DFT results

TiSiC2 (P-4m2) by DFT-PBEsol (remark: without LO-TO splitting) → highest zone-center phonon frequency 809 cm⁻¹
ZnTe (P6422), +6.75% [0001]/[1-100] shear strain by PET-OMAD-S (machine-learned potential) (remark: without LO-TO splitting) → highest zone-center phonon frequency 211 cm⁻¹ [expt.: unstrained ZnTe (zinc blende, F-43m): highest zone-centre phonon = 177 cm⁻¹ (single crystal, 300 K, off-resonance Raman)]
Sc5GaN6 (P2/m) by MACE-MPA-0 (machine-learned potential) (remark: without LO-TO splitting) → highest zone-center phonon frequency 640 cm⁻¹
Mn2SnTe4 (Cmmm) by PET-OMat-S (machine-learned potential) (remark: not the ground state; without LO-TO splitting) → highest zone-center phonon frequency 172 cm⁻¹
TaMn2 (I4/mmm) by DFT-PBEsol (remark: without LO-TO splitting) → highest zone-center phonon frequency 303 cm⁻¹
open-framework Si (Si24), +2.25% [010]/[001] shear strain by spline MEAM (force field) (remark: without LO-TO splitting) → highest zone-center phonon frequency 614 cm⁻¹ [expt.: unstrained Si (Fd-3m): highest zone-centre phonon = 520.9 cm⁻¹ (Raman)]
Ga5As4Sb (R3m), at 1.5 gigapascals by DFT-PBEsol (remark: without LO-TO splitting) → highest zone-center phonon frequency 270 cm⁻¹
In3AlSb4 (Pmm2) by DFT (r2SCAN) (remark: without LO-TO splitting) → highest zone-center phonon frequency 303 cm⁻¹
Ruddlesden–Popper Sr3Ti2O7 (I4/mmm), +2.25% shear strain between [100] and [001] by r2SCAN+D3(BJ) (remark: without LO-TO splitting) → highest zone-center phonon frequency 699 cm⁻¹
Mg3LaAl8 (P3m1) by DFT-PBEsol (remark: without LO-TO splitting) → highest zone-center phonon frequency 392 cm⁻¹
ZrAlZn (I4mm) by DFT-PBEsol (remark: without LO-TO splitting) → highest zone-center phonon frequency 271 cm⁻¹
Ba2LaTaO6 (R-3), biaxial ε_∥ = -2.4%, (10-10) plane by DFT (r2SCAN) (remark: without LO-TO splitting) → highest zone-center phonon frequency 798 cm⁻¹
Zn5SSe3Te (R3m) by SevenNet-l3i5 (machine-learned potential) (remark: without LO-TO splitting) → highest zone-center phonon frequency 296 cm⁻¹
AgF2H (P63/mmc), +3% [1-100]/[0001] shear strain by r2SCAN+D3(BJ) (remark: without LO-TO splitting) → highest zone-center phonon frequency 2061 cm⁻¹
Sr3CaH8 (I4/mmm) by HSE12s (remark: without LO-TO splitting) → highest zone-center phonon frequency 1068 cm⁻¹
fluorite-type SrCl2 (Fm-3m) by DFT (LDA) (remark: without LO-TO splitting) → highest zone-center phonon frequency 191 cm⁻¹